{"compound": "α-SnO", "space_group": "P4/nmm", "experimental value": "volume 18.13 Å³/atom (296 K, diffraction)", "method": "LDA", "cell volume per atom [Å³ per atom]": 17.0}
{"compound": "ordered ZnS₀.₅Se₀.₅", "space_group": "R3m", "system": "external pressure of 3 GPa", "method": "GGA-PBE", "cell volume per atom [Å³ per atom]": 20.9}
{"compound": "GaB₅N₅P", "space_group": "P3m1", "system": "+1.2% (0001) biaxial strain", "method": "GFN1-xTB (tight binding)", "remark": "doubtful: it relaxed to a cell whose proportions differ from the given one's by over 8%", "cell volume per atom [Å³ per atom]": 8.0}
{"compound": "CsAuAgCl3", "space_group": "Ama2", "system": "+3.6% biaxial strain in the (001) plane", "method": "GGA-PBE", "cell volume per atom [Å³ per atom]": 37.3}
{"compound": "Cr₄Nb₄CN₃", "space_group": "Amm2", "method": "rSCAN", "cell volume per atom [Å³ per atom]": 11.3}
{"compound": "MgCs₄As₂Cl₁₂", "space_group": "R3̄m", "system": "+0.5% (101̄0) biaxial strain", "method": "GGA-PBEsol", "cell volume per atom [Å³ per atom]": 29.0}
{"compound": "GaIn₅Sb₃As₃", "space_group": "Cm", "method": "GGA-PBEsol", "cell volume per atom [Å³ per atom]": 30.3}
{"compound": "ordered Rb₀.₇₅Na₀.₂₅LiS", "space_group": "P4̄3m", "method": "GGA-PBE", "cell volume per atom [Å³ per atom]": 27.3}
{"compound": "ordered Nb₀.₅Ta₀.₅TiSi₂", "space_group": "Pmmm", "system": "external pressure of 16 GPa", "method": "GGA-PBE", "cell volume per atom [Å³ per atom]": 14.0}
{"compound": "MgSn₅O₆", "space_group": "P4mm", "system": "+2.25% (001) biaxial strain", "method": "rev-vdW-DF2", "cell volume per atom [Å³ per atom]": 18.3}
{"compound": "anatase (titanium dioxide)", "system": "-1.5% (001) biaxial strain", "experimental value": "unstrained TiO2 (I41/amd): volume 12.01 Å³/atom (diffraction)", "method": "r²SCAN", "cell volume per atom [Å³ per atom]": 11.3}
{"compound": "WMoP2I2", "space_group": "Pmc21", "system": "at 2 GPa", "method": "r²SCAN+D3(BJ)", "cell volume per atom [Å³ per atom]": 21.5}